* Sn₂Ti₆C₅ (space group No. 164): r²SCAN volume 12.7 Å³/atom
* Mg2HfTiN4 (space group P2/m): r2SCAN+rVV10 bulk modulus 209 GPa
* NiAs-type NiS: r²SCAN volume 14.0 Å³/atom; vs lab value: volume 13.71 Å³/atom (300 K, diffraction)
* Sc₇LuLa₈SbAsSe₁₂S₈Br₂ (space group No. 1), (100) surface plane: r²SCAN surface energy 0.69 J/m2
* Na₂Si₇As₆ (space group No. 12): r2SCAN+rVV10 density 3.36 g/cm³, energy above competing phases 20 meV/atom, cohesive energy 3.85 eV/atom
* Nb₂Sr₃O₈ (space group No. 166), (01-15) surface plane: r2SCAN+rVV10 (remark: about 0.8 eV more on a face of like energy; the crystal distorts in a learned potential) semilocal electron affinity 1.75 eV, semilocal ionisation energy 6.66 eV
* PtGe₂O₆ (space group No. 14): r²SCAN formation energy -1.42 eV/atom
* IrSiS (space group No. 14): r2SCANh formation energy -0.78 eV/atom
* 3R-NiAgO₂ (space group No. 166): GGA-PBEsol shear modulus 39 GPa, Young's modulus 109 GPa
* Mo₁₆RuMg₇O₅₆ (space group No. 1): HSE formation energy -2.07 eV/atom
* Ir₄HgBa₃K₈O₁₆ (space group No. 5): r2SCANh formation energy -1.53 eV/atom
* Au₂Pt₂Pd (space group No. 59): r²SCAN (remark: the magnetic order is undecided) largest atomic moment 0.14 μB, magnetisation 0.04 T, size of the spin polarisation at Fermi level 1 %, lead of parallel spins over the best other order 0.0 meV per magnetic atom
* Li₂Te₂O₅ (space group No. 4): r²SCAN volume 13.5 Å³/atom; vs lab value: Li2Te2O5 (P21/c): volume 13.79 Å³/atom (diffraction)
* V₂TiO₄ (space group No. 65), (201) surface plane: r²SCAN adsorption energy of whole NH3 in r2SCAN -1.02 eV
* AlNb₁₅C₁₆ (space group No. 229): r²SCAN computed band gap 0.00 eV
* RbCs₂TeF (space group No. 74): the study of doping limits (r2SCAN, against HSE06's band edges) n-type doping limit below the conduction-band bottom 0.15 eV
* NaGaTe2 (space group I4/mcm): r2SCAN+rVV10 density 5.10 g/cm³, cohesive energy 3.00 eV/atom
* Y₇As₃Se₆ (space group No. 12): r²SCAN shear modulus 32 GPa, Young's modulus 82 GPa
* V₂Y₅O₁₂ (space group No. 2), (1-11) surface plane: r2SCAN+U surface energy 1.03 J/m2
* Hf₁₀Y₉N₂₀ (space group No. 164): r²SCAN density 9.23 g/cm³, energy above competing phases 55 meV/atom, cohesive energy 6.96 eV/atom, states at Fermi level 0.17 per eV per atom
* Rb2HgF4 (space group Cmce): DD-r2SCANH with spin-orbit coupling excess of the least direct gap over the band gap by DD-r2SCANH 0.00 eV
* H₄OCdCl₂I₂ (space group No. 12), (001) surface plane: HSE06, as a correction to r2SCAN+rVV10 ionisation energy by HSE06 9.26 eV, electron affinity by HSE06 at the most stable face 5.84 eV
* CdHg₅Nb₃Ta₁₈Ti₃ (space group No. 35): r²SCAN density 14.31 g/cm³, energy above competing phases 55 meV/atom, states at Fermi level 0.97 per eV per atom
* Mg13Cd7Zn14SiSe35 (space group P1): HSEsol formation energy -0.98 eV/atom